Calculated properties

Task: estimate the r²SCAN+U+rVV10 result for monoclinic Mn5SnO12 in C2/m.
Answer: Curie Weiss temperature 157 K

Task: estimate the r²SCAN+rVV10 result for hexagonal Sr2Au2SbAs in P-6m2.
Answer: field gradient Vzz (Sr) 0.10 ×10²¹ V/m², field gradient's asymmetry (Sr) 0.00, quadrupole coupling size (Sr) 0.724 MHz, highest NQR line (Sr) 0.121 MHz, field gradient Vzz (Sb) -18.0 ×10²¹ V/m² and field gradient's asymmetry (Sb) 0.00

Q: What does r²SCAN+U+rVV10 give for monoclinic V3SIBr6 in Cm?
A: The hole mass (along [10−1]) is 2.2 m_e, the hole mass (along b) is 8.5 m_e and the hole mass (at 25° from the normal to the ab plane) is 8.8 m_e.

Task: estimate the r2SCAN meta-GGA result for tetragonal Y4Pd15Bi in P4/mmm.
Answer: resistivity times mean free path along worst axis 37.3 ×10⁻¹⁶ Ω m²

Q: What does r²SCAN+rVV10 give for 2H-NbSe2 (remark: metallic, and in good metals electrons carry most of the heat)?
A: The bulk over shear modulus is 1.65, the longitudinal sound speed is 3.60 km/s, the transverse sound speed is 2.08 km/s, the mean sound speed is 2.31 km/s, the Debye temperature is 245 K and the minimum lattice thermal conductivity is 0.55 W/(m K).
In the lab, it shows a Debye temperature of 210 K.

Task: estimate the r2SCAN meta-GGA result for orthorhombic MgNb5Ru6 in Immm.
Answer: field gradient Vzz (Mg) -0.20 ×10²¹ V/m², field gradient's asymmetry (Mg) 0.95, quadrupole coupling size (Mg) 0.971 MHz and highest NQR line (Mg) 0.259 MHz

Q: What does r2SCAN meta-GGA give for hexagonal CaZnPb in P63/mmc?
A: The volume is 26.1 Å³ per atom.

Q: What does r2SCAN meta-GGA give for tetragonal Ni6GaGe in P4/mmm?
A: The magnetisation is 0.18 T and the spin polarisation at Fermi level is -75 %.

Task: estimate the r2SCAN meta-GGA result for tetragonal NbCuSi in I4/mmm.
Answer: plasma frequency 3.01 eV, rms Fermi velocity 4.98 ×10⁵ m/s, resistivity times mean free path 28.5 ×10⁻¹⁶ Ω m², lowest plasma frequency 2.95 eV, highest plasma frequency 3.04 eV and resistivity times mean free path along best axis 26.8 ×10⁻¹⁶ Ω m²

Q: What does r2SCAN meta-GGA give for trigonal Tl4As2O7 in P-3m1?
A: The mean Bader basin volume (Tl) is 27.6 Å³, the mean Bader basin volume (As) is 8.1 Å³ and the mean Bader basin volume (O) is 15.5 Å³.

Q: What does r2SCAN meta-GGA give for hexagonal La3Co2In3 in P-62m?
A: The mean Bader basin volume (La) is 23.9 Å³, the mean Bader basin volume (Co) is 21.6 Å³ and the mean Bader basin volume (In) is 30.5 Å³.

Q: What does r²SCAN+rVV10 shifted to the HSE06 gap give for orthorhombic Ba2MgPuS5 in Cmc21?
A: The refractive index at long wavelengths is 2.41, the electronic permittivity is 5.79, the refractive index at 589 nm is 2.52, the birefringence at long wavelengths is 0.224, the birefringence at 589 nm is 0.267 and the onset of direct absorption at 1 per μm is 1.68 eV.

Task: estimate the r²SCAN+rVV10 result for C14H12F3NO4 in P-1.
Answer: electron effective mass 9.30 electron masses

Q: What does r²SCAN+rVV10 give for tetragonal Tl2TiI5Br in I4mm?
A: The nearest neighbours (Ti–Br) is 2.45 Å, the nearest neighbours (Ti–I) is 2.70 Å and the nearest neighbours (Tl–I) is 3.71 Å.

Q: What does r2SCAN meta-GGA give for Zr3TiIn in Cmcm?
A: The unscreened plasma energy of free electrons is 2.64 eV, the least unscreened plasma energy over polarisations is 1.90 eV, the lowest plasmon is 15.76 eV, the plasmonic quality −ε1/ε2 at 633 nm is 0.18, the sunlight absorbed by an opaque piece is 39 % and the daylight through a 10 nm film is 22 %.

Task: estimate the r²SCAN+rVV10 result for Ce6SbS12 in R-3.
Answer: mean Bader charge (Ce) 1.95 e, mean Bader charge (Sb) 1.58 e and mean Bader charge (S) -1.11 e

Task: estimate the r2SCAN meta-GGA result for Sm3AlC in Pm-3m.
Answer: mean Bader charge (Sm) 1.37 e, mean Bader charge (Al) -2.02 e and mean Bader charge (C) -2.09 e

Task: estimate the r²SCAN+rVV10 result for monoclinic C10H10Cl2N2O2 in P21.
Answer: theoretical least direct gap 2.40 eV

Q: What does r2SCAN meta-GGA give for monoclinic Y4FeAu in C2/c?
A: The bulk modulus is 48 GPa.

Q: What does r2SCAN meta-GGA give for rhombohedral BaBi2Al2O7 in R32?
A: The theoretical least direct gap is 3.92 eV and the theoretical band gap with spin-orbit coupling is 3.74 eV.

Task: estimate the HSE06 hybrid DFT result for orthorhombic WO(PO4) in Fddd.
Answer: theoretical band gap 0.83 eV

Q: What does r²SCAN+rVV10 give for orthorhombic Rb2PH in Pnma?
A: The volume is 33.2 Å³ per atom.

Task: estimate the r²SCAN+rVV10 result for the 119Sn Mössbauer spectrum of orthorhombic Ca2SnSe4 in Pnma.
Answer: isomer shift against CaSnO3 or SnO2 (Sn) 1.49 mm/s, quadrupole splitting (Sn) 0.23 mm/s, field gradient Vzz (Sn) -2.75 ×10²¹ V/m² and field gradient's asymmetry (Sn) 0.32

Q: What does r²SCAN+U give for rhombohedral Ni2HfSnO6 in R3?
A: The mean Bader basin volume (Ni) is 9.0 Å³, the mean Bader basin volume (Hf) is 10.0 Å³, the mean Bader basin volume (Sn) is 9.9 Å³ and the mean Bader basin volume (O) is 12.2 Å³.

Q: What does r²SCAN+U give for Mn2O3 in R-3?
A: The volume is 10.0 Å³ per atom.
Measurements on it find a volume of 9.87 Å³/atom (diffraction).

Task: estimate the r2SCAN meta-GGA result for orthorhombic CuScSnTe2Se in Cmcm.
Answer: field gradient Vzz (Se) -10.8 ×10²¹ V/m² and field gradient's asymmetry (Se) 0.41

Task: estimate the r2SCAN meta-GGA result for VFeRhZn in F-43m.
Answer: mean Bader charge (V) 1.07 e, mean Bader charge (Fe) -0.07 e, mean Bader charge (Rh) -1.09 e and mean Bader charge (Zn) 0.10 e

Q: What does r2SCAN meta-GGA give for hexagonal CaPt3B in P-6m2?
A: The colour CIELAB (L*) is 83, the colour CIELAB (a*) is -1, the colour CIELAB (b*) is 0.00 and the colour CIELAB (C*) is 1.

Task: estimate the r2SCAN meta-GGA result for hexagonal PbTa3S6 in P63/mcm.
Answer: formation energy -1.19 eV per atom

Task: estimate the r2SCAN meta-GGA result for tetragonal SrMgSn3 in I-4m2.
Answer: volume 29.8 Å³ per atom

Task: estimate the r2SCAN meta-GGA result for tetragonal DyYCu2O2Se2 in P4mm.
Answer: electron mass (in the ab plane) 0.25 m_e and electron mass (along c) 0.42 m_e

Task: estimate the r²SCAN+rVV10 result for rhombohedral Y8ZnP3Te4 in R-3m.
Answer: wavelength (dip in reflectance) 630 nm and reflectance (dip in reflectance) 23 %